{"formula": "C (carbon)", "sg": "R-3m", "xc": "SCAN+rVV10", "volume [Å³ per atom]": 8.9, "lab value": "C (Fd-3m): volume 5.67 Å³/atom (323 K, diffraction)"}
{"formula": "Al3InN2PAs", "sg": "Cm", "xc": "DFT-HSE06", "volume [Å³ per atom]": 16.6}
{"formula": "BaSrMgTeO6", "sg": "Cm", "xc": "DFT-r2SCAN", "remark": "doubtful", "volume [Å³ per atom]": 13.0}
{"formula": "Al5NPAs3", "sg": "Cm", "xc": "PET-OMat-S (machine-learned potential)", "volume [Å³ per atom]": 19.7}
{"formula": "2H-tungsten diselenide", "sg": "P63/mmc", "xc": "r²SCAN+D3(BJ)", "volume [Å³ per atom]": 20.5, "lab value": "volume 20.26 Å³/atom (diffraction)"}
{"formula": "AlB3P2Sb2", "sg": "Cmm2", "xc": "DFT-r2SCAN", "volume [Å³ per atom]": 17.0}
{"formula": "TaPd2", "sg": "Cmcm", "xc": "DFT-HSE06", "remark": "doubtful", "volume [Å³ per atom]": 15.7, "lab value": "TaPd2 (Immm): volume 15.36 Å³/atom (diffraction)"}
{"formula": "ordered In0.5Al0.5MoO4", "sg": "P-3m1", "case": "+1% equibiaxial strain in (0001)", "xc": "DFT-r2SCAN", "volume [Å³ per atom]": 16.3}
{"formula": "CaLa2Cd3", "sg": "P4/mmm", "xc": "DFT-PBEsol", "volume [Å³ per atom]": 28.3}
{"formula": "Ag2ZrF6", "sg": "P-31m", "xc": "DFT-PBEsol", "volume [Å³ per atom]": 15.6}
{"formula": "Zn2Ga2O5", "sg": "R3m", "xc": "PBEsol+U", "volume [Å³ per atom]": 11.0}
{"formula": "L12 Cu3Al", "sg": "Pm-3m", "xc": "PET-OMAD-S (machine-learned potential)", "volume [Å³ per atom]": 12.0}
{"formula": "Ba3InO", "sg": "Pm-3m", "case": "+3% equibiaxial strain in (001)", "xc": "DFT-r2SCAN", "volume [Å³ per atom]": 34.4}
{"formula": "HfPt2", "sg": "Cmcm", "xc": "DFT-r2SCAN", "volume [Å³ per atom]": 17.1}
{"formula": "Li2LaBiSeS3", "sg": "Pm", "xc": "DFT-PBEsol", "volume [Å³ per atom]": 22.2}
{"formula": "ordered Mg0.5Zn0.5S", "sg": "I-42d", "case": "+3% strain applied along the [110] axis", "xc": "MS1", "volume [Å³ per atom]": 21.5}
{"formula": "ordered In0.5Al0.5Sb", "sg": "R3m", "xc": "DFT-HSE06", "volume [Å³ per atom]": 32.1}
{"formula": "BaSrGa", "sg": "F-43m", "xc": "DFT-HSE06", "volume [Å³ per atom]": 43.1}
{"formula": "Ru2Ag", "sg": "P-6m2", "xc": "PET-OMat-S (machine-learned potential)", "volume [Å³ per atom]": 15.0}
{"formula": "MoPt2-type VPt2", "xc": "DFT-HSE06", "volume [Å³ per atom]": 14.2, "lab value": "volume 14.39 Å³/atom (diffraction)"}
{"formula": "TiVSn2O8", "sg": "Immm", "xc": "PET-OMat-S+D3(BJ) (machine-learned potential)", "volume [Å³ per atom]": 11.4}
{"formula": "ordered Mg0.75Cd0.25Te0.25S0.75", "sg": "R3m", "case": "+1% strain applied along the [11-20] axis", "xc": "PET-OMat-S (machine-learned potential)", "volume [Å³ per atom]": 26.4}
{"formula": "CaMg5Bi4", "sg": "P-3m1", "xc": "PET-MAD-S 1.6 (machine-learned potential)", "volume [Å³ per atom]": 29.2}
{"formula": "BaCaPd", "sg": "P21/m", "xc": "DFT (LDA)", "volume [Å³ per atom]": 33.7}
{"formula": "ZrZn2", "sg": "P-62m", "xc": "r²SCAN+SOC", "volume [Å³ per atom]": 16.8, "lab value": "ZrZn2 (Fd-3m): volume 16.86 Å³/atom (diffraction)"}
{"formula": "CaIn2PbBr6", "sg": "R3", "case": "+1.5% uniaxial strain along [0001]", "xc": "r²SCAN+SOC", "volume [Å³ per atom]": 37.1}
{"formula": "MoWSi2C4", "sg": "P3m1", "xc": "DFT-HSE06", "volume [Å³ per atom]": 11.4}
{"formula": "rock-salt scandium nitride", "xc": "SCAN", "volume [Å³ per atom]": 11.4, "lab value": "volume 10.94 Å³/atom (diffraction)"}
{"formula": "YPd2Ga", "sg": "P63/mmc", "case": "at 9 GPa", "xc": "DFT-PBEsol", "volume [Å³ per atom]": 17.0}
{"formula": "ordered Ga0.5Al0.5N", "sg": "P3m1", "case": "at 6 GPa", "xc": "PET-OMAD-S (machine-learned potential)", "volume [Å³ per atom]": 10.6}
{"formula": "PtAg8", "sg": "I4/mmm", "xc": "DFT-r2SCAN", "volume [Å³ per atom]": 17.0}
{"formula": "Ba6NaCd2In3", "sg": "Immm", "case": "+2% equibiaxial strain in (010)", "xc": "DFT-r2SCAN", "volume [Å³ per atom]": 40.2}